DFT results

| Compound | Space group | Functional | Remark | Result | observed |
|---|---|---|---|---|---|
| Tl2MgSiTe4 | I-42m | HSEsol | - | heat of formation -0.46 eV per atom | - |
| La3Lu4YO12 | Pm | DD-r²SCANH with spin-orbit coupling | - | calculated band gap 7.28 eV | - |
| CeMg8Zn | C2/m | r²SCAN | - | net magnetization 0.09 μ_B/atom | - |
| TcCo3P2 | P21/m | r²SCAN+rVV10 | - | crystal density 8.43 g/cc; energy above the lowest-energy combination of other phases 28 meV atom⁻¹; cohesive energy Ec 5.27 eV per atom; N(EF) 0.11 per eV per atom | - |
| C3O3N3Cl3 | C2/c | r²SCAN+D4 | - | heat of formation -0.31 eV per atom | - |
| LiNiMn2F7 | Imma | r²SCAN+U | - | heat of formation -2.72 eV per atom | - |
| MnSnO3 | R3c | r²SCAN+U | - | net magnetization 0.00 μ_B/atom | - |
| SrCu2Cd(CN)6 | P1 | r²SCAN | - | crystal density 2.43 g/cc; cohesive energy Ec 5.24 eV per atom | - |
| Ra2SrMoO6 | R-3 | r²SCAN | - | net magnetization 0.00 μ_B/atom | - |
| Bi2TeSe | P3m1 | r²SCAN+rVV10 | - | net magnetization 0.00 μ_B/atom | - |
| lepidocrocite (FeO(OH)) | Cmc21 | r²SCAN | - | heat of formation -1.41 eV per atom | formation enthalpy = -549.6 kJ/mol, or -1.424 eV per atom (at 298 K, by acid-solution calorimetry) |
| Rb3CuCoO5 | P1 | r²SCAN | - | net magnetization 0.00 μ_B/atom | - |
| ErTiGe | P4/nmm | PBE | - | heat of formation -0.70 eV per atom | - |
| EuIrGe2 | Cmcm | r²SCAN | - | mean atomic volume 20.0 A^3/atom | - |
| NaB2F7 | Pnn2 | PBE | - | energy above the lowest-energy combination of other phases 5 meV atom⁻¹ | - |
| Rb2S | I41/amd | r²SCAN+rVV10 | - | mean atomic volume 53.7 A^3/atom | Rb2S (Fm-3m): volume = 37.31 Å³/atom (diffraction) |
| HfNi2B2 | I4/mmm | r²SCAN | - | crystal density 10.44 g/cc; energy above the lowest-energy combination of other phases 32 meV atom⁻¹; cohesive energy Ec 6.29 eV per atom; N(EF) 0.50 per eV per atom | - |
| CrTeI | Pmma | r²SCAN+rVV10 | the magnetic order is undecided | net magnetization 0.00 μ_B/atom | - |
| BaMnCoAs2 | P4/mmm | r²SCAN | - | mean atomic volume 21.4 A^3/atom | - |
| NaMgP | Pnma | HSE06 | - | calculated band gap 2.53 eV | - |
| KBeF3 | Pnma | HSE06 | - | calculated band gap 9.34 eV | - |
| Li2CdGeSe4 | I-42m | r²SCAN | - | calculated band gap 1.88 eV | Li2CdGeSe4 (orthorhombic): band gap = 2.5 eV |
| LaAu3Br6 | R-3 | PBE | - | net magnetization 0.00 μ_B/atom | - |
| NaZnAs | P4/nmm | r²SCAN+rVV10 | - | calculated band gap 0.95 eV | - |